| crystal | symmetry | system | functional | remark | result | measured |
|---|---|---|---|---|---|---|
| CsLaOTe | R3m, rhombohedral | - | HSEsol | - | computed bandgap energy 1.38 eV | - |
| ordered AgZnAl$_{0.5}$Ga$_{0.5}$Se$_3$ | P1, triclinic | ε_[010] = -3%, uniaxial | r²SCAN+D3(BJ) | - | mean atomic volume 23.5 A^3/atom | - |
| PtIrCu2Al6 | P3m1 | - | GAM | - | DOS within ~0.2 eV of E$_F$ 0.218 states/eV per atom | - |
| MgCd$_2$Sc$_6$Ga$_3$ | C2/m, monoclinic | - | r2SCAN | - | ρ 4.974 g/cc; average nearest-neighbor distance 2.943 Å; lattice parameter a 9.718 Å; cell parameter along the b axis 6.859 Å; length of lattice vector c 7.676 Å; β angle of the conventional unit cell 108.2 ° | - |
| Zr2TiPtS8 | P2/m | - | rev-vdW-DF2 | doubtful: the gap is so narrow that the bands may be inverted | directionally averaged hole effective mass (harmonic mean) 0.627 m_0 | - |
| In$_2$Ti$_2$O$_7$ | C2/m, monoclinic | (001) in-plane biaxial strain of -2% | r2SCAN | - | mean atomic volume 13.5 A^3/atom | - |
| ZrNi$_2$In$_5$ | I4/mmm, tetragonal | - | r2SCAN | - | DOS within ~0.2 eV of E$_F$ 0.354 states/eV per atom | - |
| A-type yttrium(III) oxide | P$\bar{3}$m1, trigonal | - | SevenNet-0 (machine-learned potential) | - | bulk modulus 141 GPa | Y2O3 (Ia-3): bulk modulus 149.5 GPa (single crystal, Brillouin scattering) |
| Sn7S3SeTe3 | R3m | - | PBEsol | - | formation energy per atom -0.37 eV atom⁻¹ | - |
| LuScTa$_2$O$_8$ | P2, monoclinic | - | HSE06+BSE | doubtful | E$_b$^exc of the direct-exciton ground state 0.886 eV; energy of the lowest optically active exciton 5.191 eV; refractive index at 589 nm including excitonic effects 2.161 | - |
| ZrCo$_5$ | P6/mmm, hexagonal | - | EAM (force field) | - | G$_{Hill}$ 69.54 GPa; Young's modulus E in the Hill approximation 185.3 GPa; relative energy E$_{rel}$ (reference: F$\bar{4}$3m structure) 115.1 meV atom⁻¹; Poisson's ratio (Voigt–Reuss–Hill average) 0.332; longitudinal acoustic velocity (polycrystalline average) 5.780 km/s; transverse wave speed c$_T$ in a polycrystalline solid 2.899 km/s | - |
| CrPt$_4$AuP | P4/mmm, tetragonal | at the lattice parameters of CrPt$_4$CoP | AM05 | - | DOS within ~0.2 eV of E$_F$ 0.691 states/eV per atom; degree of spin polarisation around E$_F$ 66.33 %; largest local spin magnetic moment μ$_{spin}$ 3.133 μB | - |
| ScHfNO$_2$ | I2$_1$2$_1$2$_1$, orthorhombic | (001) in-plane biaxial strain of +1% | r2SCAN | - | mean atomic volume 12.3 A^3/atom | - |
| MoCr$_2$Ge | Ama2, orthorhombic | - | PBEsol | - | mean atomic volume 12.8 A^3/atom | - |
| MnVSe$_3$ | P2$_1$/m, monoclinic | - | TM | doubtful: it includes the strain energy of another functional's geometry | formation energy per atom -0.65 eV atom⁻¹ | - |
| TaTiRh2 | P4/mmm | - | LAK | doubtful: it includes the strain energy of another functional's geometry | formation energy per atom -0.51 eV atom⁻¹ | - |
| ordered PbCd$_3$Se$_{3.5}$S$_{0.5}$ | Cm, monoclinic | at the lattice parameters of Pb$_2$Sn$_6$Se$_7$S | mBJ | - | computed bandgap energy 1.53 eV | - |
| tin ditelluride | P2$_1$/c, monoclinic | - | rev-vdW-DF2 | - | mean atomic volume 35.4 A^3/atom | - |
| L21 MnCo$_2$Ge | - | (001)-plane biaxial strain: +3%, cell clamped out of plane | MS-PBEl | - | net magnetization 1.25 Bohr magnetons per atom | unstrained MnCo2Ge (Fm-3m): saturation moment per atom 1.27 μB (magnetisation measurement) |
| AgInVF$_6$ | F$\bar{4}$3m, cubic | - | LDA+U | - | mean atomic volume 16.0 A^3/atom | - |
| Y2Zn2In | P4/mbm | - | PET-OMAD-S (machine-learned potential) | - | stiffness matrix element C44 51.69 GPa; Poisson's ratio (Voigt–Reuss–Hill average) 0.268; longitudinal acoustic velocity (polycrystalline average) 4.202 km/s; transverse wave speed c$_T$ in a polycrystalline solid 2.364 km/s; Debye characteristic temperature from elastic data 280.0 K | - |
| Ta$_2$Se$_3$ | P2$_1$/m, monoclinic | ε_[100] = +0.5%, uniaxial | PBEsol | - | mean atomic volume 19.4 A^3/atom | - |
| Mg8SSe7 | P3m1 | -4.5% biaxial strain in the (0001) plane, other dimensions held | SCAN+rVV10 | - | directionally averaged hole effective mass (harmonic mean) 0.774 m_0 | - |
| manganese aluminium boride MAB phase | Cmmm, orthorhombic | (100) in-plane biaxial strain of +1.2% | LDA | - | net magnetization 0.17 Bohr magnetons per atom | - |
| antiperovskite Cu4N | Pm-3m | - | MACE-MPA-0 (machine-learned potential) | - | bulk modulus 143 GPa | - |
| MnAl$_2$TiO$_6$ | R3, rhombohedral | (0001) in-plane biaxial strain of +1% | r2SCAN | not the ground state | largest local spin magnetic moment μ$_{spin}$ 4.239 μB; energy relative to the unstrained structure 2.913 meV atom⁻¹; mean in-plane stress σ$_∥$ (positive = tensile) 4.863 GPa | - |
| Ge$_{13}$C | I$\bar{4}$m2, tetragonal | - | r2SCAN | - | lattice parameter a 3.906 Å; length of lattice vector c 38.78 Å; ρ 5.367 g/cc; average nearest-neighbor distance 2.380 Å | - |
| MoCo7 | P-6m2 | - | HSE06 | doubtful: the run may have ended in a false, metastable or unconverged electronic or spin state | mean atomic volume 12.4 A^3/atom | - |
| ordered Ga$_{0.5}$Al$_{0.5}$P$_{0.625}$As$_{0.375}$ | Pmm2, orthorhombic | under 8 GPa pressure | M11-L | - | median optical excitation energy 5.086 eV | - |
| Ga$_2$B$_2$As$_3$Sb | P3m1, trigonal | - | HSE06 | - | stiffness matrix element C33 230.7 GPa; stiffness matrix element C44 44.71 GPa; Poisson's ratio (Voigt–Reuss–Hill average) 0.265; empirically estimated Vickers hardness 7.033 GPa; longitudinal acoustic velocity (polycrystalline average) 5.152 km/s; transverse wave speed c$_T$ in a polycrystalline solid 2.914 km/s | - |
| Ti$_4$NiAg | P4/mmm, tetragonal | - | PET-OMat-S (machine-learned potential) | - | bulk modulus 120 GPa | - |
| Co8P8Te5Se3 | P1 | -3% biaxial strain in the (001) plane | HSE06 | - | computed bandgap energy 1.11 eV | - |